DFT results

With PBE, we obtain for β-germanium nitride (0001) (P63/m, No. 176) (7.8 Å thick film) a γ_surf of 1.9 J/m^2. Calculations on ordered Cd0.5Zn0.5Se (11-20) (P3m1, No. 156) (4.1 Å thick film) with LDA yield a computed minimum direct band gap of 2.460 eV. Experimentally, bulk Cd0.5Zn0.5Se (alloy, F-43m) has a band gap of 2.1 eV (experimental value quoted from Adachi's 2009 compilation). With PBE, we obtain for AlInGa2Sb4 (Pm) a K0 of 43 GPa. Calculations on SrNi2As2 (101) (I4/mmm, No. 139) (3.8 Å thick film) with RPBE yield an EA of 4.3 eV. Calculations on L10 FeNi with PBE yield a DOS near EF (about ±0.2 eV) of 0.629 states/eV per atom, a ⟨vF⟩ of 4.612 10⁵ m/s, a spin polarization around the Fermi energy of -44.20 % and a maximum site-projected spin moment of 2.664 μB. In experiments on FeNi (alloy, Fm-3m), the ordered moment is 2.6 μB (for Fe, neutron diffuse scattering). With PBE+rVV10L, we obtain for B2 cesium iodide (110) (16.5 Å thick film) an EA of 1.7 eV. In the lab, CsI (Pm-3m) shows an electron affinity of 0.1 eV. Calculations on NiCuAl2 (110) (P4/mmm, No. 123) (4.1 Å thick film) with r2SCAN yield a DOS near EF (about ±0.2 eV) of 0.353 states/eV per atom. With PBE, we obtain for the (110) surface of Mo (Im-3m) (8.8 Å film) a work function φ of 4.1 eV. As measured, it has a work function of 4.95 eV ((110) face). With PBEsol, we obtain for Ga2Al3NP4 (010) (Cm, No. 8) (5.6 Å thick film) an IP of 5.5 eV. With PBEsol, we obtain for C49 hafnium disilicide (100) (5.5 Å thick film) a DOS near EF (about ±0.2 eV) of 0.706 states/eV per atom. Calculations on NbMo (Cmmm, No. 65) with PBE yield a DOS near EF (about ±0.2 eV) of 0.637 states/eV per atom and a ⟨vF⟩ of 7.532 10⁵ m/s. Calculations on the (010) surface of orthorhombic MgSiN2 (Pna21) (6.5 Å film) with PET-OMat-S+D3(BJ) (machine-learned potential) yield a γ_surf of 2.4 J/m^2.